First-principles data

compound & symmetry & functional & volume [Å³/atom] & experiment \\
\hline
BaRhSn & C2/m, no. 12 & r2SCAN meta-GGA & 28.5 & - \\
C$_{11}$H$_{15}$FN$_2$O$_5$ & C2, no. 5 & r²SCAN+rVV10 & 8.8 & - \\
VNiZn2 & P4/mmm & r2SCAN meta-GGA & 12.8 & - \\
Li$_3$AgNp$_2$S$_6$ & C2/m, no. 12 & r2SCAN meta-GGA & 20.1 & - \\
Mn$_6$Ga$_5$ & C2/m, no. 12 & r2SCAN meta-GGA & 14.8 & - \\
Eu$_3$Ta$_2$N$_6$ & I4/mmm, no. 139 & r2SCAN meta-GGA & 14.5 & - \\
GdVO$_3$ & Pc, no. 7 & r²SCAN+U & 12.0 & - \\
CsLaMo2O8 & P-3m1 & r2SCAN meta-GGA & 22.8 & - \\
K$_5$NpF$_9$ & Cmc2$_1$, no. 36 & r²SCAN+U & 17.2 & - \\
Ag6Al5 & P1 & r2SCAN meta-GGA & 16.4 & - \\
Fe$_4$Ni$_5$Pt & C2/m, no. 12 & r2SCAN meta-GGA & 11.6 & - \\
CsK2AlO3 & C2/m & r2SCAN meta-GGA & 18.9 & - \\
Tb3Ni19B10 & C2/m & r2SCAN meta-GGA & 10.1 & - \\
K$_2$RhBr$_2$Cl$_4$ & I4/mmm, no. 139 & r²SCAN+rVV10 & 25.9 & - \\
NaHoWO$_4$(SeO$_4$) & I-4, no. 82 & r2SCAN meta-GGA & 12.2 & - \\
HfZr$_2$CoRh$_2$Al$_3$ & Amm2, no. 38 & r2SCAN meta-GGA & 16.5 & - \\
YbAu$_2$In & Fm-3m, no. 225 & r2SCAN meta-GGA & 20.9 & volume = 20.18 Å³/atom (diffraction) \\
Ca$_3$PdGa$_3$ & C2/m, no. 12 & r2SCAN meta-GGA & 23.7 & - \\
Zr$_5$Ga$_2$Sn & I4/mcm, no. 140 & r2SCAN meta-GGA & 21.3 & - \\
Ba$_2$Sr$_3$Mg$_4$ & P-3m1, no. 164 & r2SCAN meta-GGA & 41.5 & - \\
Ag$_8$TeSe$_2$ & Cm, no. 8 & r2SCAN meta-GGA & 21.0 & - \\
RaBi$_6$O$_4$(PO$_4$)$_4$ & P-1, no. 2 & r2SCAN meta-GGA & 14.2 & - \\
LuRhZn4 & F-43m & r2SCAN meta-GGA & 14.9 & - \\
Au4In2BiSb & I4/mmm & r2SCAN meta-GGA & 23.7 & - \\